Computed values

| Crystal | Symmetry | Case | Theory | Remark | Volume [A^3/atom] | observed |
|---|---|---|---|---|---|---|
| Mo₃ReS₈ | Imm2 | under uniaxial strain of -0.75% in the [100] direction | rev-vdW-DF2 | - | 18 | - |
| PbSnO2 | P4mm | - | PBE+D3(BJ) | - | 19 | - |
| La₂Ni₅Cu₅ | Amm2 | (001) in-plane biaxial strain of -4.5% | PBE | - | 14 | - |
| HfO2 | P42/nmc | - | BLYP | - | 12 | HfO2 (P21/c): volume = 11.53 Å³/atom (diffraction) |
| NaCl-type SrO | - | under 10 GPa | PBE+D3 | doubtful | 16 | SrO (Fm-3m) at ambient pressure: volume = 17.18 Å³/atom (diffraction) |
| WCrO₆ | P2₁ | - | PET-OMat-S (machine-learned potential) | - | 13 | - |
| SnGe₂N₄ | R3m | (0001) in-plane biaxial strain of +0.8% | PET-MAD-S 1.6 (machine-learned potential) | - | 11 | - |
| NbWCo₄ | F4̄3m | under uniaxial strain of -1.5% in the [110] direction | MACE-MPA-0 (machine-learned potential) | - | 12 | - |